Calculated properties

Q: What does LDA give for hexagonal BaPdAs (P-6m2)?
A: The volume is 25 Å³ per atom.

Task: estimate the PET-OMAD-S (machine-learned potential) result for rhombohedral ZnSnO3 (R32).
Answer: volume 11 Å³ per atom

Task: estimate the r2SCAN+rVV10 result for MoTe2 (P-6m2) (+2% biaxial strain in the (0001) plane).
Answer: volume 29 Å³ per atom
Measurements on unstrained MoTe2 (P63/mmc) find a volume of 24.96 Å³/atom (diffraction).

Task: estimate the SevenNet-l3i5 (machine-learned potential) result for orthorhombic Ca2MgS3 (Immm).
Answer: volume 22 Å³ per atom

Q: What does optB88-vdW give for Ga3Al2Bi5 (I-4m2)?
A: The volume is 33 Å³ per atom.

Q: What does PET-OMAD-S+D3(BJ) (machine-learned potential) give for BiAlTe3 (P21/m)?
A: The volume is 33 Å³ per atom.

Q: What does r2SCAN give for tetragonal LaScAs (P4/nmm)?
A: The volume is 25 Å³ per atom.

Q: What does LDA give for SrPb2Bi (P4/mmm) (+1.6% biaxial strain in the (110) plane)?
A: The volume is 30 Å³ per atom.

Task: estimate the PET-OMat-S (machine-learned potential) result for rhombohedral InGa4P2Sb3 (R3m) (at 4 GPa).
Answer: volume 26 Å³ per atom

Q: What does HSE12 give for Ca2Tl3Al (Cm)?
A: The volume is 27 Å³ per atom.

Q: What does WC give for monoclinic ScInAl2N4 (P2/m)?
A: The volume is 10 Å³ per atom.

Q: What does PET-OMat-S+D3(BJ) (machine-learned potential) give for SrCa2O3 (P-3m1)?
A: The volume is 15 Å³ per atom.

Q: What does PET-OMat-S (machine-learned potential) give for rhombohedral Ca2PtNi3 (R-3m)?
A: The volume is 16 Å³ per atom.

Q: What does AM05 give for hexagonal CoCu2Sn2 (P-6m2)?
A: The volume is 16 Å³ per atom.

Q: What does r2SCAN give for tetragonal TaRhNiAu (I-4m2)?
A: The volume is 15 Å³ per atom.

Task: estimate the SCAN+rVV10 result for rhombohedral W2N (R-3m) (at 8 GPa).
Answer: volume 12 Å³ per atom

Task: estimate the SevenNet-l3i5 (machine-learned potential) result for orthorhombic Au2AgPd3In2 (C222).
Answer: volume 18 Å³ per atom

Task: estimate the optB86b-vdW result for Ta4Mo (R-3m).
Answer: volume 17 Å³ per atom

Task: estimate the PBEsol result for orthorhombic RbIn2 (Imma).
Answer: volume 33 Å³ per atom

Task: estimate the rVV10 result for PbHg2SeTe2 (P3m1).
Answer: volume 30 Å³ per atom

Task: estimate the HSE06 result for PdCuZnAl (F-43m).
Answer: volume 14 Å³ per atom

Q: What does rVV10 give for In2Ga4TeS3Se2 (Cm)?
A: The volume is 27 Å³ per atom.

Task: estimate the PET-OMAD-S (machine-learned potential) result for tetragonal HfZr3Zn2In2 (I4mm).
Answer: volume 19 Å³ per atom

Q: What does HSE06 give for Nb2AlC (R-3m) (+1.5% biaxial strain in the (0001) plane)?
A: The volume is 15 Å³ per atom.